Benchmark for As2S3 (P-1)

Volume. Calculations give 24.67 Å³/atom with PET-MAD-S 1.6+D3(BJ) (machine-learned potential), 25.72 Å³/atom with HSE06+D3, 26.63 Å³/atom with the learned potential PET-MAD, at its own relaxed structure and not DFT's, 24.61 Å³/atom with r²SCAN+D3(BJ), 21.28 Å³/atom with PET-OMAD-S+D3(BJ) (machine-learned potential), 23.62 Å³/atom with PBE+D3(BJ), 24.26 Å³/atom with rev-vdW-DF2 and 24.08 Å³/atom with MACE-MPA-0+D3(BJ) (machine-learned potential). Measurements give 24.42 Å³/atom (diffraction).